{"compound": "WMoO4Br4", "space_group": "Pm", "system": "sheet, 1 layer", "method": "optB88-vdW", "ionization energy [eV]": 6.93}
{"compound": "orthorhombic NbO4W", "space_group": "Cmmm", "system": "N_O (next to 1 Nb and 2 W), 6.25% N doping", "method": "PBEsol", "remark": "doubtful: the cells may differ in a second way, such as a distortion that only some of them made, so their differences needn't come from the stated change", "length of lattice vector a [Å]": 6.924, "lattice parameter b [Å]": 6.993, "lattice parameter c [Å]": 2.828, "mean distance between the dopant and its 3 nearest neighbours [Å]": 1.957, "per-atom volume change ΔV/V_0 [%]": 0.671}
{"compound": "rock-salt BaTe", "method": "r²SCAN0", "theoretical band gap E_g [eV]": 3.18}
{"compound": "BCSc", "system": "(11-20)-cut slab, ca. 7 Å thick, outermost scandium exchanged for hafnium", "method": "PBEsol", "electronic density of states near the Fermi level (within about 0.2 eV) [states/eV per atom]": 0.258}
{"compound": "trigonal ordered MoSSe0.5Te0.5", "space_group": "P3m1", "system": "Bi_Se, 1 out of 4", "method": "LDA", "remark": "doubtful", "net spin magnetisation per cell [μB]": 0.001, "maximum local spin moment [μB]": 0.000}
{"compound": "trigonal ordered In0.25Ga0.75S", "space_group": "P3m1", "system": "Br_S (site 3 of 4), 1 out of 16", "method": "r²SCAN+D3(BJ)", "net spin magnetisation per cell [μB]": 1, "maximum local spin moment [μB]": 0.067}
{"compound": "hexagonal Ga2InP3", "space_group": "P63mc", "system": "v_In⁰, 36-atom supercell", "method": "r²SCAN+D3(BJ)", "maximum local spin moment [μB]": 0.380}
{"compound": "orthorhombic ordered In0.5Ga0.5P0.5As0.5", "space_group": "Pmn21", "system": "(100) face, 6.2 Å slab", "method": "LDA", "remark": "doubtful: it includes the strain energy of another functional's geometry", "surface energy σ [J/m²]": 0.81}
{"compound": "tetragonal Lu2N4O3Si3", "space_group": "P-421m", "system": "(100) face, 3.8 Å slab", "method": "PBEsol", "conduction band minimum below the vacuum level [eV]": 2.88}
{"compound": "L10 FePd", "space_group": "P4/mmm", "system": "(110) face, 9.4 Å slab", "method": "PBEsol", "electronic density of states near the Fermi level (within about 0.2 eV) [states/eV per atom]": 0.884, "spin polarisation in the vicinity of the Fermi level [%]": -59.65, "maximum local spin moment [μB]": 3.109}
{"compound": "quartz-type GeO2", "method": "WC", "theoretical band gap E_g [eV]": 3.18, "lab value": "band gap 6.6 eV (hexagonal, quartz type)"}
{"compound": "β-AlGaO3", "system": "(100) face, 6.0 Å slab", "method": "HSE06@PBE", "ionization energy [eV]": 8.56}
{"compound": "rock-salt PbS", "space_group": "Fm-3m", "system": "(001) surface, 8.8 Å film", "method": "LDA", "nearest-neighbor distance averaged over all atoms [Å]": 2.825, "slab thickness between the outermost nuclei [Å]": 5.668, "shortest interatomic contact [Å]": 2.816}
{"compound": "Ga3AlN2As2", "space_group": "Cmm2", "system": "neutral As-on-Ga antisite (site 1 of 2), 32-atom cell, from the pure elements", "method": "PET-MAD-S 1.6 (machine-learned potential)", "defect formation enthalpy ΔH_f [eV]": 1.83}
{"compound": "rhombohedral GaInO3", "space_group": "R3", "method": "MACE-MPA-0+D3(BJ) (machine-learned potential)", "mean atomic volume [Å^3/atom]": 11.7, "lab value": "GaInO3 (P63/mmc): volume 11.42 Å³/atom (diffraction)"}
{"compound": "rhombohedral ordered CdTe0.75Se0.25", "space_group": "R3m", "system": "v_Cd⁰ (site 1 of 2), biaxially strained by -3% in the (111) plane, supercell of 32 atoms, pure-element chemical potentials", "method": "SevenNet-l3i5 (machine-learned potential)", "defect formation enthalpy ΔH_f [eV]": 0.89}